Computed values

Mn2GeSe4 (Cmmm); MACE-MPA-0 (machine-learned potential) (remark: not the ground state); volume 22 Å³ per atom [experiment: Mn2GeSe4 (Pnma): volume = 23.35 Å³/atom (diffraction)]